Computed values

LDA predicts that ZnOsCs$_2$C$_6$N$_6$ (Fm$\bar{3}$m, #225) has a computed band gap of 4.2 eV.
BLYP gives Pd2Ni (I4/mmm) a density of states within about 0.2 eV of the Fermi level of 1.395 states/eV per atom, a mean Fermi velocity of 2.956 10⁵ m/s, a spin polarisation near the Fermi level of -68.38 % and a largest spin moment on one atom of 0.827 μB.
r2SCAN+D3(BJ) predicts that InGaPSb (R3m) has an energy of formation of -0.1 eV/atom.
PET-OMat-S (machine-learned potential) predicts that B$_3$P$_2$Sb (P3m1, #156) (-0.75% biaxial strain in the (0001) plane) has a volume of 14 Å³/atom.
PBEsol gives Cd$_3$Pb$_2$SSe$_4$ (Imm2, #44) a density of 6.997 g/cm³, a mean distance to the nearest neighbour of 2.677 Å, a lattice constant a of 4.313 Å, a lattice constant b of 27.40 Å, a lattice constant c of 4.416 Å and a mean distance from the Pb site to its 4 nearest neighbours of 2.993 Å.
optPBE-vdW predicts that Bi$_2$CuRuO$_6$ (R3, #146) (at 4 GPa) (remark: not the ground state) has a net moment of 0.3 μB/atom.
SevenNet-0 (machine-learned potential) gives CaPbHf2O6 (Imm2) (+3% biaxial strain in the (100) plane) an energy relative to the unstrained cell of 21.99 meV/atom and a mean in-plane stress, positive in tension of 8.265 GPa.
PET-MAD-S 1.6 (machine-learned potential) gives SnCuNi$_2$ (I4/mmm, #139) (-1% biaxial strain in the (001) plane) a lowest optical phonon at the zone centre (negative if imaginary) of 137.9 cm⁻¹.
PBEsol gives Mo$_5$Nb$_2$Ta (I4/mmm, #139) (-0.5% biaxial strain in the (001) plane) a density of states within about 0.2 eV of the Fermi level of 0.529 states/eV per atom, an energy relative to the unstrained cell of 1.133 meV/atom and a mean in-plane stress, positive in tension of -2.325 GPa.
HSE06 predicts that AgCa$_2$LiBr$_6$ (R3, #146) (+1.5% uniaxial strain along [1-100]) has a computed smallest direct gap of 4.579 eV, an energy relative to the unstrained cell of 0.455 meV/atom and a uniaxial stress, positive in tension of 0.328 GPa.
SCAN+rVV10 gives Zr$_3$STe$_5$ (P3m1, #156) an energy of formation of -1.1 eV/atom.
r²SCAN gives Al$_2$InScN$_4$ (R$\bar{3}$m, #166) an energy of formation of -1.2 eV/atom.
PET-MAD-S 1.6 (machine-learned potential) gives MgBa$_2$S$_3$ (P$\bar{3}$m1, #164) an elastic constant C44 of 34.43 GPa, a Poisson's ratio (Hill average) of 0.303, a longitudinal speed of sound in a polycrystal of 4.601 km/s, a transverse speed of sound in a polycrystal of 2.444 km/s and an elastic Debye temperature of 270.1 K.
HSE06 predicts that SnMn$_3$ (Fm$\bar{3}$m, #225) (remark: not the ground state) has an energy of formation of 0.1 eV/atom.
PBEsol predicts that fluorite-type nickel disilicide (-1.5% biaxial strain in the (110) plane) has a lowest optical phonon at the zone centre (negative if imaginary) of 305.5 cm⁻¹, an electron-phonon coupling constant λ of 0.270 and an electrons' mean free path at 300 K of 13.70 nm.
SG4 gives GaIn$_2$AsSb$_2$ (P3m1, #156) (+1.5% biaxial strain in the (0001) plane) a lowest optical phonon at the zone centre (negative if imaginary) of 24.78 cm⁻¹.
r²SCAN gives Au$_2$Pd$_3$V (Cmmm, #65) (on the lattice of TiPd3Au2) a mean distance to the nearest neighbour of 2.752 Å and a mean distance from the V site to its 12 nearest neighbours of 2.783 Å.
MS2 predicts that L12 AlCu$_3$ (Pm$\bar{3}$m, #221) has a density of states within about 0.2 eV of the Fermi level of 0.293 states/eV per atom and a mean Fermi velocity of 10.68 10⁵ m/s.
r2SCAN+D3(BJ) gives xenon(II) fluoride (I4/mmm, #139) a volume of 21 Å³/atom.
PET-OMat-S (machine-learned potential) predicts that Au$_2$Cs$_6$IBr$_3$ (C2, #5) has a shear modulus (Hill average) of 4.56 GPa, a Young's modulus (Hill average) of 11.63 GPa, a highest zone-centre vibration of the computed cell of 74.76 cm⁻¹, an energy of mixing from Cs3AuI2 and Cs3AuBr2 in the Immm structure of 1.986 meV/atom, a Poisson's ratio (Hill average) of 0.274 and a longitudinal speed of sound in a polycrystal of 1.890 km/s.
optB88-vdW predicts that GaNi$_2$Ag (P4/mmm, #123) has a computed band gap of 0.0 eV.
PET-MAD-S 1.6 (machine-learned potential) gives Co$_9$TiTa$_2$ (P$\bar{3}$m1, #164) (remark: without LO-TO splitting) a top optical phonon of 278 cm-1.
AK13 predicts that CsSbTeO$_6$ (P312, #149) has a mean electron mass of 0.83 m_e.
LDA predicts that BiGaK$_2$O$_4$ (P2/m, #10) has a computed smallest direct gap of 2.138 eV.
r²SCAN predicts that Ga2AlN3 (P63mc) has a lattice constant a of 3.157 Å, a lattice constant c of 15.37 Å, a density of 5.219 g/cm³ and a mean distance to the nearest neighbour of 1.917 Å.
PBEsol predicts that BeZnGe2Sb3P (P1) has an energy of formation of 0.0 eV/atom.
PBEsol predicts that PbLi$_2$GeS$_3$Se (Cm, #8) (+1% biaxial strain in the (010) plane) has a computed smallest direct gap of 2.031 eV.
MACE-MPA-0 (machine-learned potential) gives Al$_2$CoMn$_2$Fe (I4/mmm, #139) an energy of formation of -0.2 eV/atom.
optB88-vdW gives Sc2Zr3N4 (P-3m1) an energy of formation of -1.9 eV/atom.
rVV10 predicts that HgP$_2$ (P$\bar{3}$m1, #164) (remark: without LO-TO splitting) has a top optical phonon of 511 cm-1.
HSE06 gives ZnMg$_3$SeTe$_3$ (Cm, #8) (+1.5% biaxial strain in the (100) plane) a computed smallest direct gap of 2.468 eV, an energy relative to the unstrained cell of 3.271 meV/atom and a mean in-plane stress, positive in tension of 1.121 GPa.
HSE06 predicts that copper(II) sulphide (F$\bar{4}$3m, #216) (remark: without LO-TO splitting) has a top optical phonon of 257 cm-1. In experiments on CuS (hexagonal covellite, P63/mmc), the highest zone-centre phonon is 474.6 cm⁻¹ (powder, nanostructure, Raman spectroscopy).